DFT results

| formula | space group | system | experiment | method | volume [Å³ per atom] |
|---|---|---|---|---|---|
| GeBiSbTe4 | R3m, #160 | biaxially strained by +2% in the (0001) plane | - | MACE-MPA-0 (machine-learned potential) | 31.8 |
| tetragonal ScKRb2F6 | - | - | volume = 18.27 Å³/atom (240 K, diffraction) | GGA-PBEsol | 18.0 |